Computed values

Compound, Space group, Method, Result, experiment
bismuth arsenide (BiAs), R3m, r2SCAN+rVV10, imaginary dielectric function ε2 (interband only) at 3 eV 16; imaginary dielectric function ε2 (interband only) at 5 eV 3.8, -
La2AuSn3, Fmmm, r2SCAN, density of electronic states at εF 0.39 per eV per atom, -
Mn3NpO6F2, C2/m, r2SCAN+U, Np local moment 1.29 Bohr magnetons; F local moment 0.10 Bohr magnetons, -
Pd(AsF6)2, P-1, r2SCAN+rVV10, convex hull distance ΔE_hull 46 meV atom⁻¹; atomisation energy per atom 3.50 eV per atom; density 4.21 g/cm³, -
AuCa₂Ga, Amm2, r2SCAN, electron occupation of the 5d subshell per gold atom 9.8; mean energy of the filled gold 5d states measured from the Fermi level -4.90 eV; electron occupation of the 4s subshell per gallium atom 1.6; mean energy of the filled gallium 4s states measured from the Fermi level -6.10 eV; electron occupation of the 4p subshell per gallium atom 3.1; mean energy of the filled gallium 4p states measured from the Fermi level -1.80 eV, -
P₂ScTi₂Zr, I4mm, r2SCAN, site-averaged Ti spin moment (incl. induced contributions) 0.50 Bohr magnetons, -
N2S3O2, C2/c, r2SCAN+rVV10, formation energy from the elements -0.2 eV per atom, -
Cl₆LiMnNa, P312, HSE06, calculated E_gap 2.1 eV, -
Br₆Cs₂Th, P-3m1, r2SCAN+rVV10, EFG tensor eigenvalue Vzz for Cs -1.08 ×10²¹ V/m²; EFG asymmetry (Cs) 0.00; size of the Cs NMR quadrupolar coupling CQ 0.089 MHz; frequency of the uppermost Cs NQR line 0.019 MHz; EFG tensor eigenvalue Vzz for Th 5.12 ×10²¹ V/m²; EFG asymmetry (Th) 0.00, -
K4U3HfS8, R-3m, r2SCAN+rVV10, magnetic moment 0.0 μB/atom, -
InIr₂Zr₂, P4/mbm, r2SCAN, electron occupation of the 4d subshell per zirconium atom 3.0; mean energy of the filled zirconium 4d states measured from the Fermi level -2.74 eV; electron occupation of the 5d subshell per iridium atom 8.0; mean energy of the filled iridium 5d states measured from the Fermi level -2.86 eV; electron occupation of the 5s subshell per indium atom 1.2; mean energy of the filled indium 5s states measured from the Fermi level -6.09 eV, -
CaC2O4·H2O, P21/c, r2SCAN+rVV10, mean atomic volume 11 Å^3/atom, "volume = 10.98 Å³/atom (293 K, diffraction)"